DFT results

Compound  Space group  Method  Result  measured
EuOs4Sb12  Im-3  PBE+U  maximum spin magnetic moment on a single atom 6.740 μ_B  -
NiSi2  Fm-3m  r2SCAN  V/N 13.0 Å^3/atom  volume = 13.17 Å³/atom (diffraction)